{"compound": "Au3Si4P4H", "space_group": "#156", "method": "r²SCAN", "bulk modulus [GPa]": 62}
{"compound": "AuSbTe", "space_group": "#2", "method": "r2SCAN+rVV10", "remark": "without scattering by electrons; metallic, and in good metals electrons carry most of the heat; the lattice part leaves out scattering by electrons, so may be too high", "lattice thermal conductivity along a at 300 K by the Boltzmann equation in r2SCAN [W/(m K)]": 3.75, "lattice thermal conductivity along b at 300 K by the Boltzmann equation in r2SCAN [W/(m K)]": 2.02, "lattice thermal conductivity along c at 300 K by the Boltzmann equation in r2SCAN [W/(m K)]": 3.57, "mean lattice thermal conductivity with one isotope of each element at 300 K by the Boltzmann equation in r2SCAN [W/(m K)]": 3.00, "lattice thermal conductivity in its best direction at 300 K by the Boltzmann equation in r2SCAN [W/(m K)]": 4.87}
{"compound": "wurtzite BeTe", "space_group": "#186", "system": "carriers: holes", "method": "a model fitted to full electron-phonon transport (PBEsol, on bands fitted to HSE06's, with spin-orbit coupling)", "best power factor with holes, as a mean over directions, by a model fitted to full matrix elements [μW/(cm K²)]": 20}
{"compound": "YTc2", "space_group": "Pnnm", "system": "no spin", "method": "r²SCAN", "volume [Å³ per atom]": 18.5, "lab value": "YTc2 (P63/mmc): volume = 18.43 Å³/atom (diffraction)"}
{"compound": "W2O5", "space_group": "C2/c", "method": "r2SCAN+U", "bulk modulus [GPa]": 153}
{"compound": "CaO2", "space_group": "#71", "method": "r²SCAN", "volume [Å³ per atom]": 12.7}
{"compound": "BiGeTe3", "space_group": "R-3", "method": "HSE06", "computed band gap [eV]": 0.83}
{"compound": "LiAlF4", "space_group": "#14", "method": "r2SCAN+rVV10", "density [g/cm³]": 3.20, "energy above competing phases [meV/atom]": 6, "cohesive energy [eV/atom]": 5.15}
{"compound": "Mg5SiAs2", "space_group": "#166", "method": "r²SCAN", "density [g/cm³]": 2.93, "energy above competing phases [meV/atom]": 31, "cohesive energy [eV/atom]": 2.91}
{"compound": "InSiTe3", "space_group": "#148", "system": "temperature: 600, bands: hse06, carriers: electrons, doping: 19", "method": "strained cells' levels (r2SCAN, without spin-orbit coupling)", "electrons' deformation potential [eV]": 1.2}
{"compound": "TbBO3", "space_group": "#167", "method": "HSE06", "remark": "4f levels left out", "computed band gap [eV]": 6.84}
{"compound": "TiW5Re4", "space_group": "#166", "method": "r2SCAN, from the optical spectrum", "plasma energy of the free electrons [eV]": 4.71}
{"compound": "Be2TeSe", "space_group": "#122", "system": "(110) face", "method": "r²SCAN", "surface energy [J/m²]": 0.47}
{"compound": "AcPb3", "space_group": "#221", "system": "(110) face", "method": "r²SCAN", "surface energy [J/m²]": 0.57}
{"compound": "CdSnP2 chalcopyrite", "system": "(102) face", "method": "r²SCAN", "surface energy [J/m²]": 0.73}
{"compound": "CuAuO2", "space_group": "#14", "system": "temperature: 600, bands: hse06, carriers: holes, doping: 19", "method": "AMSET without the carriers' screening of phonons (r2SCAN's bands fitted to HSE06's, with spin-orbit coupling)", "mobility of holes at 600 K by AMSET [cm²/(V s)]": 2, "mobility of holes at 600 K by AMSET along the second-best axis [cm²/(V s)]": 2, "share of polar phonons in the pure crystal's scattering of holes at 600 K [%]": 59, "rate at which polar phonons scatter holes in the pure crystal at 600 K [per ps]": 163.6, "mobility with 10¹⁹ holes per cm³ at 600 K by AMSET [cm²/(V s)]": 2, "conductivity with 10¹⁹ holes per cm³ at 600 K by AMSET [S/cm]": 3}
{"compound": "LiGe3N4", "space_group": "#29", "method": "HSE06", "computed band gap [eV]": 3.62}
{"compound": "MnGeO4", "space_group": "Cmmm", "method": "HSE06", "formation energy [eV per atom]": -1.66}
{"compound": "NaCoO2", "space_group": "#186", "method": "r2SCAN+U", "volume [Å³ per atom]": 9.4}
{"compound": "TiNb2B", "space_group": "#59", "system": "spin-orbit: if heavy", "method": "anisotropic Eliashberg theory in r2SCAN", "superconducting temperature by anisotropic Eliashberg theory in r2SCAN, with any correction for spin-orbit coupling [K]": 10.7}
{"compound": "Hf2ON2", "space_group": "P-3c1", "method": "HSE06", "magnetic moment [μB per atom]": 0.00}
{"compound": "K2NaSbSeS3", "space_group": "#4", "method": "r2SCAN+rVV10", "bulk modulus [GPa]": 21}
{"compound": "La2MgZrS6", "space_group": "#14", "method": "r2SCAN+rVV10", "bulk modulus [GPa]": 78}
{"compound": "Bi4Ti3O12", "space_group": "Aea2", "method": "r²SCAN", "formation energy [eV per atom]": -2.29}